Computed values

r²SCAN run on cubic SrTiO3 (Pm-3m, No. 221) finished: mean electron effective mass = 0.60 m_e; vs experiment: electron mass 1.5 mₑ (a cyclotron mass, at a low temperature, by quantum oscillations, on electron-doped single crystals)
MS2 run on SiSn (F-43m) finished: theoretical band gap = 0.9 eV
PET-MAD-S 1.6 (machine-learned potential) run on Ge5Si (P3m1, No. 156), +1% (0001) biaxial strain finished: volume = 23 Å³/atom
HSE06@PBE run on YOCl, freestanding sheet, cell parameters taken from BiOCl finished: theoretical band gap = 6.7 eV